Be2 S3 Se1 Zn2 (C2)
functional: BEEF-vdW
hole conductivity effective mass (directional harmonic mean): 0.443 m_e

La1 Sb1 Se1 Y1 (P2/m)
functional: r2SCAN+SOC
volume per atom: 29.5 Å³ per atom

2H-WSe2 (P63/mmc), +0.5% uniaxial strain along [11-20]
functional: rev-vdW-DF2
strain energy: 0.178 meV atom⁻¹
stress along the uniaxial loading direction (positive for tension): 0.890 GPa

kesterite-type copper zinc tin sulphide
functional: HSE
remark: without LO-TO splitting
highest phonon wavenumber at q = 0 (without LO–TO splitting): 354 1/cm
experimental value: highest zone-centre phonon = 352 cm⁻¹ (single crystal, polarised Raman scattering)

Ge2 Hf2 S1 Se1 (P4mm)
functional: N12
C44: 87.34 GPa
Hill-averaged Poisson ratio: 0.235
polycrystalline longitudinal sound velocity: 4.990 km s⁻¹
transverse acoustic velocity vT in polycrystalline form: 2.938 km s⁻¹
elastic-constant Debye temperature TD: 375.4 K

L10 iron platinum
functional: r²SCAN
magnetization M: 1.78 μ_B/atom
experimental value: net moment = 1.7 μB/atom

Al1 Cu7 (Fm3̄m)
functional: PET-OMat-S (machine-learned potential)
lowest optical phonon frequency at Γ (imaginary shown as negative): 103.4 1/cm

Ag2 Cu1 Ge1 Te4 (I4̄2m)
functional: GGA-PBEsol
volume per atom: 28.4 Å³ per atom

B1 P2 Sb1 (P3m1)
functional: r²SCAN
volume per atom: 19.7 Å³ per atom

TaS₂ (tantalum disulphide) (P3̄m1), using the TaSe₂ cell parameters
functional: r2SCAN+D3(BJ)
mean nearest-neighbour (NN) spacing: 2.491 Å
average distance from the S site to its 3 nearest neighbors: 2.491 Å

Heusler Co2MnGa (Fm-3m), +3% uniaxial strain along [111]
functional: HSE
magnetization M: 1.89 μ_B/atom
experimental value: unstrained Co2MnGa (L21, Fm-3m): saturation moment per atom = 1.01 μB (spontaneous magnetisation at 4.2 or 5 K)

Cu₂O₃ (copper sesquioxide) (Fdd2)
functional: TASK
calculated band gap: 0.47 eV

Rh1 Ti2 Zn1 (Fm3̄m), using the Sc₂RhZn cell parameters
functional: optPBE-vdW
calculated band gap: 0.00 eV

Hg1 S1 Se4 Zn4 (R3m)
functional: GGA-PBEsol
G_VRH: 25.15 GPa
Young's modulus (Voigt–Reuss–Hill average): 66.61 GPa
C11: 99.73 GPa
C12: 43.48 GPa
C13: 41.10 GPa

Bi1 Cd2 In1 O6 (R3)
functional: r²SCAN
calculated band gap: 0.46 eV

MgSnCu3Ag (R3m)
functional: HSE
calculated band gap: 0.00 eV

BSe (boron monoselenide) (R3m)
functional: DD-r2SCANH
calculated direct band gap: 4.158 eV

TiTa2Nb3 (P4/mmm)
functional: HSE
lowest optical phonon frequency at Γ (imaginary shown as negative): 47.12 1/cm

Al1 Hf1 Ti6 (P6̄m2), (0001) plane strained biaxially by +1%
functional: PET-OMat-S (machine-learned potential)
strain energy: 1.615 meV atom⁻¹
⟨σ∥⟩ (tension positive): 1.493 GPa

Al5 Hf1 (Cmmm), uniaxial strain ∥ [001]: +2%
functional: r²SCAN
lowest optical phonon frequency at Γ (imaginary shown as negative): 161.7 1/cm

Co3 Ir1 (P6̄m2)
functional: r²SCAN
DOS near EF (about ±0.4 eV): 0.879 states/eV per atom
spin polarization near the Fermi level: -46.70 %
largest normal-mode wavenumber at the simulation cell's Brillouin-zone center: 255.6 1/cm
max. atomic spin moment ms: 2.003 μ_B

Ga3 In1 P2 Sb2 (R3m), shear strain of +4.5% between the [112̄0] and [11̄00] directions
functional: r2SCAN+SOC
strain energy: 5.783 meV atom⁻¹
τ_shear: 1.517 GPa

Ga4 N1 Sb3 (Pmm2)
functional: PBEsol+D3(BJ)+SOC
DOS near EF (about ±0.2 eV): 0.104 states/eV per atom

WO₃ (tungstic oxide) (P4̄2₁m), (100) plane strained biaxially by -2.25%
functional: vdW-DF-C09
⟨σ∥⟩ (tension positive): -1.835 GPa